Calculated properties

| compound | symmetry | case | method | remark | result | lab value |
|---|---|---|---|---|---|---|
| MnP-type PdGe | - | gap: HSE06 | Meep, on r2SCAN | - | mask's difference in best focus between two pitches 9.3 nm; contrast of the mask's dense lines 93.5 % | - |
| BiSbO5 | P212121, No. 19 | temperature: 300, mass of: Bi, mass: 74.9 | Boltzmann equation in r2SCAN, with Bi's mass set to 74.9 | - | share of the lattice thermal conductivity that is tunnelling between modes at 300 K by the Boltzmann equation in r2SCAN, with one element's mass changed 11.92 %; share of the heat-carrying phonons' scattering that is by four-phonon collisions at 300 K by the Boltzmann equation in r2SCAN, with one element's mass changed 22.7 %; free path beyond which half of the heat is carried at 300 K by the Boltzmann equation in r2SCAN, with one element's mass changed 29.3 nm; lattice thermal conductivity along a at 300 K by the Boltzmann equation in r2SCAN, with one element's mass changed 2.74 W/(m K); lattice thermal conductivity along b at 300 K by the Boltzmann equation in r2SCAN, with one element's mass changed 2.35 W/(m K); lattice thermal conductivity along c at 300 K by the Boltzmann equation in r2SCAN, with one element's mass changed 2.49 W/(m K) | - |
| Zr3C2 | R-3m | - | r2SCAN+rVV10 | - | bulk modulus 147 GPa | - |
| A15 V3Pt | Pm-3n, No. 223 | - | DFT (r2SCAN) | - | density 10.48 g/cm³; energy above competing phases -22 meV/atom; cohesive energy 5.42 eV/atom; states at Fermi level 1.03 per eV per atom | - |
| PbCu2O2 | C2/c, No. 15 | (001) surface plane | r2SCAN+rVV10 | - | surface energy 0.89 J/m2 | - |
| NaY2RuO6 | P21/c, No. 14 | - | DFT (r2SCAN) | - | magnetic moment 0.00 μB/atom | - |
| CaMg2UN4 | I4/mmm | (100) surface | DFT (r2SCAN) | - | ionization potential 3.11 eV | - |
| MgAl | P4/mmm, No. 123 | (101) surface plane | DFT (r2SCAN) | - | work function 3.77 eV | - |
| HgZnSn2As4 | I-4, No. 82 | - | HSE06+D3 | - | calculated least direct gap 0.27 eV; calculated band gap with spin-orbit coupling 0.14 eV; density 6.48 g/cm³; energy above competing phases 18 meV/atom | - |
| CuAlTe2 | I-42d, No. 122 | - | AMSET without the carriers' screening of phonons (r2SCAN's bands fitted to HSE06's, with spin-orbit coupling) | - | mobility of holes at 600 K by AMSET 63 cm²/(V s); peak power factor with holes at 600 K by AMSET 23.7 μW/(cm K²); Seebeck coefficient with 10¹⁹ holes per cm³ at 600 K by AMSET 378 μV/K; peak figure of merit with holes at 600 K for an assumed lattice 0.80; mobility of holes at 600 K by AMSET along the second-best axis 61 cm²/(V s); rate at which polar phonons scatter holes in the pure crystal at 600 K 45.6 per ps | - |
| NaGaW2O8 | P2/c | - | hybrid DFT (HSE06) | - | formation energy -2.10 eV/atom | - |
| Y3GaTe2 | Immm | - | hybrid DFT (HSE06) | without scattering by electrons; metallic, and in good metals electrons carry most of the heat; the lattice part leaves out scattering by electrons, so may be too high | lattice thermal conductivity along a at 300 K by the Boltzmann equation in HSE06 12.53 W/(m K); lattice thermal conductivity along b at 300 K by the Boltzmann equation in HSE06 15.37 W/(m K); lattice thermal conductivity along c at 300 K by the Boltzmann equation in HSE06 11.94 W/(m K); mean lattice thermal conductivity with one isotope of each element at 300 K by the Boltzmann equation in HSE06 13.59 W/(m K); lattice thermal conductivity in its best direction at 300 K by the Boltzmann equation in HSE06 15.37 W/(m K) | - |
| MgCd2Te3 | Imm2, No. 44 | - | hybrid DFT (HSE06) | - | calculated least direct gap 2.06 eV; calculated band gap with spin-orbit coupling 1.78 eV | - |
| Sc5As2 | C2/c, No. 15 | (100) surface plane | DFT (r2SCAN) | - | surface energy 1.19 J/m2 | - |
| SrGa(BO3)F2 | P-62c, No. 190 | temperature: 300, mass of: Ga, mass: 27.0 | Boltzmann equation in r2SCAN, with Ga's mass set to 27 | - | share of the lattice thermal conductivity that is tunnelling between modes at 300 K by the Boltzmann equation in r2SCAN, with one element's mass changed 23.91 %; share of the heat-carrying phonons' scattering that is by four-phonon collisions at 300 K by the Boltzmann equation in r2SCAN, with one element's mass changed 23.1 %; free path beyond which half of the heat is carried at 300 K by the Boltzmann equation in r2SCAN, with one element's mass changed 1.8 nm; lattice thermal conductivity along a at 300 K by the Boltzmann equation in r2SCAN, with one element's mass changed 1.54 W/(m K); lattice thermal conductivity along b at 300 K by the Boltzmann equation in r2SCAN, with one element's mass changed 1.54 W/(m K); lattice thermal conductivity along c at 300 K by the Boltzmann equation in r2SCAN, with one element's mass changed 1.49 W/(m K) | - |
| CuCo4InSe8 | F-43m, No. 216 | - | hybrid DFT (HSE06) | - | calculated least direct gap 1.60 eV | - |
| Ba2PbBiO6 | C2/m, No. 12 | - | DFT (r2SCAN) | - | volume 16.2 Å³/atom | - |
| SrNi2Sb2 | I4/mmm, No. 139 | - | DFT (r2SCAN) | - | formation energy -0.56 eV/atom | - |
| Mg2AsN3 | Cmc21, No. 36 | - | rev-vdW-DF2 | - | formation energy -0.61 eV/atom | - |
| RbCO | I4/mmm, No. 139 | - | DFT (r2SCAN) | - | volume 18.7 Å³/atom | - |
| SrNi4O8 | C2/m, No. 12 | - | r2SCAN+U with the gap of HSE06, with independent particles | - | film's extinction coefficient k at 365 nm 0.18; film's refractive index n at 365 nm 3.02 | - |
| Pr3Co13B2 | P6/mmm | (11-22) surface | DFT (r2SCAN) | - | work function 3.51 eV | - |
| CaRu2Ge2 | I4/mmm, No. 139 | - | DFT (r2SCAN) | - | product of λ and the phonons' mean square energy in r2SCAN, with any correction for spin-orbit coupling 78 meV²; logarithmic mean energy of the phonons that couple in r2SCAN, with any correction for spin-orbit coupling 15.8 meV; thermodynamic critical field at 0 K 0 mT | - |
| Ca2BiF | P4/nmm, No. 129 | - | DFT (r2SCAN) | - | magnetic moment 0.00 μB/atom | - |
| Ta6Fe7 μ phase | - | - | DFT (r2SCAN) | - | volume 14.3 Å³/atom | - |
| Rb2CrO3 | C2/c, No. 15 | - | Boltzmann equation in the hybrid HSE06 | without scattering by spins | ratio of the best direction's lattice thermal conductivity to the worst's at 300 K by the Boltzmann equation in HSE06 2.77; lattice thermal conductivity in its worst direction at 300 K by the Boltzmann equation in HSE06 0.68 W/(m K); mean lattice thermal conductivity in HSE06 at 300 K 1.12 W/(m K) | - |
| RaSr3Ti4O12 | I4mm, No. 107 | - | r2SCANh, of the electrons alone, at long wavelengths | - | birefringence 0.079; refractive index 2.254 | - |
| GaTe | R3m, No. 160 | - | HSE06+D3 | - | calculated least direct gap 1.33 eV; calculated band gap with spin-orbit coupling 0.54 eV; density 5.71 g/cm³; energy above competing phases 6 meV/atom | GaTe (C2/m): band gap 1.66 eV (298 K); GaTe (P63/mmc): smallest direct gap 1.45 eV (film, optical transmission); GaTe (monoclinic, C2/m): density 5.44 g/cm³ |
| CuSb | P63/mmc, No. 194 | (11-21) surface plane | r2SCAN+rVV10 | - | work function 4.57 eV | - |
| Pa3Al | I4/mmm | - | DFT (r2SCAN) | - | volume 22.8 Å³/atom | - |
| HfTiIr | Imma, No. 74 | (011) surface plane | DFT (r2SCAN) | - | surface energy 2.52 J/m2 | - |
| As2OS2 | P-1 | - | r2SCAN's bands fitted to HSE06's (with spin-orbit coupling) | - | band gap of the bands used, in HSE06 with spin-orbit coupling 2.12 eV | - |